DFT results

| Compound | Symmetry | Case | experiment | Functional | Volume [Å³/atom] |
|---|---|---|---|---|---|
| AuCo₂BiO₄ | C2/m | -3% (001) biaxial strain | - | PET-OMat-S (machine-learned potential) | 11.9 |
| AuCu₃O₂ | R3̄m | under 2.5 GPa | - | PBEsol | 13.5 |
| Sn₂SiGeO₈ | Pmmm | uniaxial [100] strain of +1% | - | r2SCAN | 10.5 |
| BPO4 | P3121 | at 15 GPa | BPO4 (P3121) at ambient pressure: volume 9.48 Å³/atom (diffraction) | PBE | 8.7 |